DFT results

YLu3O6 (R3); MACE-MPA-0+D3(BJ) (machine-learned potential); elastic Debye temperature: 412.5 K
Ti2Ni2GePt (Pmn2_1); SevenNet-l3i5 (machine-learned potential) (remark: doubtful: it relaxed to a cell whose proportions differ from the given one's by over 8%); shear modulus (Hill average): 32.53 GPa; Young's modulus (Hill average): 91.18 GPa; highest zone-centre vibration of the computed cell: 273.8 cm⁻¹; Poisson's ratio (Hill average): 0.401; longitudinal speed of sound in a polycrystal: 4.607 km/s; transverse speed of sound in a polycrystal: 1.871 km/s
Zr2AlN3 (I4/mmm), (001) surface, 20.0 Å film; DFT-PBE; work function: 2.4 eV
MgCd3SSe3 (R3m), (11-20) surface, 8.5 Å film; DFT-PBEsol; ionization energy: 5.9 eV
FeCo2 (I4/mmm), (001) surface plane, 5.3 Å thick layer; DFT-PBEsol; net magnetic moment: 2.1 μB/atom
stannite CuZn2GaSe4 (I-42m), neutral Ga interstitial, 32-atom cell; DFT-PBEsol; largest shift of a host atom: 0.200 Å
MgZn3Te4 (P-43m), neutral Mg vacancy, 32-atom cell; DFT-PBE (remark: doubtful); net spin moment of the cell: 0.194 μB; largest spin moment on one atom: 0.017 μB
Sr2HfSnO6 (I4/m); SCAN; calculated band gap: 4.9 eV
In2NP (P3m1), (11-20) surface plane, 5.7 Å thick layer; DFT-PBEsol; electron affinity: 4.6 eV
Ge3As4 (P31c), neutral As vacancy (site 3 of 4), 28-atom cell, Ge-rich; DFT-PBEsol; formation energy: 1.1 eV
CsCl-type CsI (Pm-3m); DFT-PBE; volume: 51 Å³/atom; vs observed: volume 47.62 Å³/atom (diffraction)
Nb2AsP (Pc), (010) surface, 14.3 Å film; PET-OMAD-S (machine-learned potential); surface energy: 2.0 J/m2
K2Y2SO3 (Pm); DFT-PBEsol; static dielectric constant: 19
GaAlN2 (P4/mmm), (110) surface plane, 4.1 Å thick layer; rSCAN; ionization energy: 4.6 eV
Hf6C5 (C2/m); DFT-PBEsol; volume: 13 Å³/atom
high-temperature clinoenstatite (MgSiO3) (C2/c), (001) surface plane, 4.9 Å thick layer; DFT-PBEsol; surface energy: 1.1 J/m2
alpha-SnSe (Pnma), sheet, 1 layer; rev-vdW-DF2; formation energy: -0.3 eV/atom
MoCr2Ge6 (C222), (001) surface plane, 20.0 Å thick layer; DFT-PBE (remark: doubtful); work function: 4.4 eV
Hf2SiAs3 (P-4m2); rev-vdW-DF2; density of states within about 0.4 eV of the Fermi level: 0.300 states/eV per atom
AuLiTe4 (P2/c), (010) surface plane, 13.1 Å thick layer; DFT-PBEsol; ionization energy: 4.2 eV
Ta3Cu (Pm-3m), (111) surface plane, 7.0 Å thick layer; DFT (r2SCAN); work function: 4.7 eV
beta-brass (CuZn), (110) surface plane, 6.3 Å thick layer; PBEsol+D3(BJ) (remark: doubtful: it includes the strain energy of another functional's geometry); surface energy: 2.3 J/m2
Zn2SeTe (R3m); DFT-PBE; formation energy: -0.6 eV/atom
CrWN2 (Pmm2), Ta substituting for W (TaW), Ta doping level: 12.5%; DFT-PBEsol; density of states within about 0.4 eV of the Fermi level: 0.608 states/eV per atom
SnGeO4 (P2_1/c), (010) surface plane, 9.9 Å thick layer; rigid-ion Morse (force field); surface energy: 2.0 J/m2
δ′-NbN, (10-10) surface plane, 10.2 Å thick layer; DFT-PBEsol; mean distance to the nearest neighbour: 2.150 Å; distance between the film's outermost nuclei: 9.011 Å; shortest distance between two atoms: 2.115 Å
PdAu2 (I4/mmm), (001) surface plane, 6.0 Å thick layer; WC (remark: doubtful: it includes the strain energy of another functional's geometry); surface energy: 1.5 J/m2
CdAsSe3 (R-3); optB88-vdW; formation energy: -0.2 eV/atom
HfGeO4 (Cmmm), (100) surface plane, 13.1 Å thick layer; DFT-PBE; electron affinity: 6.6 eV
alpha-ScHO2 (Pnma), (010) surface, 4.9 Å film; DFT-PBE; distance between the film's outermost nuclei: 3.483 Å; shortest distance between two atoms: 0.990 Å
Ru3Ga (P6_3/mmc), (0001) surface plane, 10.8 Å thick layer; DFT-PBE; calculated band gap: 0.0 eV
MgCdSSe (P3m1); HSE06@PBE; calculated widest gap near the Fermi level: 2.654 eV; calculated gap between filled and empty levels: 2.654 eV